compound; space group; case; theory; remark; result; observed
WMoSi4; Cmme; +2% biaxial strain in the (010) plane, other dimensions held; rVV10; -; electronic density of states near the Fermi level (within about 0.4 eV) 0.129 states/eV per atom; -
GeInSbSe4; -; nanosheet, lattice fixed to that of GeBiSbSe4; rev-vdW-DF2; -; "average nearest-neighbour interatomic distance 2.751 Å; vertical distance between the top and bottom atoms 10.08 Å; ⟨dNN⟩ (In site, 6-fold coordination) 2.822 Å"; -
Ga4TeSe3; P-3m1; +6.75% shear strain between [11-20] and [0001]; r²SCAN+D4; -; computed band-gap energy 1.05 eV; -
Ga8P7Sb; Cm; -; PBE+D3(BJ); doubtful: it includes the strain energy of another functional's geometry; enthalpy of formation -0.33 eV per atom; -
Ga3P2As; I-4m2, #119; -; GFN1-xTB (tight binding); -; B0 65 GPa; -
WTaTe4; -; nanosheet; WC; -; electronic density of states near the Fermi level (within about 0.2 eV) 0.689 states/eV per atom; -
SnGe3Se3Te; Pm, #6; -; rVV10; -; average volume per atom 27.3 A^3/atom; -
skutterudite RhSb3; -; ε_biax = +2.4% in the (001) plane; LDA; -; "strain energy Es 18.56 meV atom⁻¹; average in-plane stress (σxx + σyy)/2 (tensile > 0) 4.933 GPa"; -
Ti2SnSr3O9; Cmmm, #65; -; GGA-PBEsol; -; first-shell Ti bond distance (max.) 1.982 Å; -
ilmenite KSbO3; -; -; GGA-PBEsol; -; "theoretical density 4.483 g/cm³; average nearest-neighbour interatomic distance 2.125 Å; unit cell dimension a 5.419 Å; c 18.25 Å; ⟨dNN⟩ (K site, 6-fold coordination) 2.728 Å"; a = 5.361, c = 18.211 Å (diffraction)
In2Ga2SSe3; P3m1; +0.5% uniaxial strain along [1-100]; HSE06@PBE; -; computed band-gap energy 0.98 eV; -
MoWTe4; P-6m2, #187; -; rev-vdW-DF2; -; enthalpy of formation -0.15 eV per atom; -
In4PAsSb2; Cm, #8; ε_biax = +3% in the (001) plane; GGA-PBEsol; doubtful; electronic density of states near the Fermi level (within about 0.2 eV) 0.044 states/eV per atom; -
SnZrTe4; P-3m1, #164; -; r²SCAN+D3(BJ); -; enthalpy of formation -0.60 eV per atom; -
Mg2SSe; P3m1; -; HSE; -; computed band-gap energy 3.89 eV; -
VTaO5; P2_1/m, #11; (010) plane strained biaxially by +3%, remaining dimensions unchanged; GGA-PBEsol; -; computed min. direct gap 1.682 eV; -